DFT results

* Na2 O1 Sb2 Ti2 in I4/mmm: revPBE lattice constant a 4.192 Å, lattice constant c 17.005 Å [observed: a = 4.153, c = 16.56 Å (diffraction)]
* orthorhombic CrB: r²SCANh lattice constant a 2.897 Å, lattice constant b 7.839 Å, lattice constant c 2.925 Å [observed: a = 2.967, b = 7.853, c = 2.927 Å (polycrystal, X-ray diffraction, on the paper's own axes)]
* spinel CoCr2O4: AM05 lattice constant a 8.218 Å [observed: a = 8.336 Å (spinel)]
* Eu3 In2 P4 in Pnnm: BEEF-vdW lattice constant a 6.719 Å, lattice constant b 16.135 Å, lattice constant c 4.334 Å [observed: a = 6.699, b = 16.097, c = 4.271 Å (90 K, diffraction, on the paper's own axes)]
* Au1 Ge1 Y1 in P6_3mc: rev-vdW-DF2 lattice constant a 4.445 Å, lattice constant c 7.296 Å [observed: a = 4.406, c = 7.301 Å (single crystal, 295 K, single-crystal X-ray diffraction)]
* pseudobrookite-type MgTi2O5: AM05 lattice constant a 3.725 Å, lattice constant b 9.720 Å, lattice constant c 10.020 Å [observed: a = 3.745, b = 9.728, c = 9.99 Å (diffraction, on the paper's own axes)]
* rhombohedral TiF3 in R-3c: r²SCAN0 lattice constant a 5.367 Å, lattice constant c 13.727 Å [observed: a = 5.426, c = 13.634 Å (VF3 type)]
* vacancy-ordered double perovskite Cs2SnBr6: vdW-DF-cx lattice constant a 10.795 Å [observed: a = 10.826 Å (cubic vacancy-ordered perovskite, powder XRD)]
* full-Heusler Ru2HfSn: PBE lattice constant a 6.448 Å
* P2 Pd3 S8 in P-3m1: r²SCAN+rVV10 lattice constant a 6.882 Å, lattice constant c 7.242 Å [observed: a = 6.836, c = 7.239 Å (diffraction)]
* CdI2-type GeI2: PBE lattice constant a 4.304 Å, lattice constant c 7.771 Å [observed: a = 4.251, c = 6.828 Å (X-ray powder diffraction)]
* C14 Laves phase TiCr2: LDA lattice constant a 4.782 Å, lattice constant c 7.641 Å [observed: a = 4.9, c = 7.927 Å (hexagonal, high-temperature form)]
* Au2 Y1 in I4/mmm: B3LYP lattice constant a 3.804 Å, lattice constant c 9.129 Å [observed: a = 3.691, c = 8.959 Å (MoSi2 type)]
* theta-CuAl2 in I4/mcm: vdW-DF2 lattice constant a 6.194 Å, lattice constant c 4.952 Å [observed: a = 6.064, c = 4.874 Å (C16, Kossel technique)]
* vysotskite (PdS) in P42/m: HSE06 lattice constant a 6.452 Å, lattice constant c 6.618 Å [observed: a = 6.443, c = 6.623 Å (tetragonal)]
* Ag1 Bi1 P2 S6 in P-1: BLYP (remark: it relaxed far from the starting structure) lattice constant a 6.983 Å, lattice constant b 12.774 Å, lattice constant c 13.871 Å, cell angle α 127.29 degrees, cell angle β 86.73 degrees, cell angle γ 96.01 degrees [observed: a = 6.383, b = 7.144, c = 9.537 Å (single crystal, 298 K, single-crystal X-ray diffraction, on the paper's own axes)]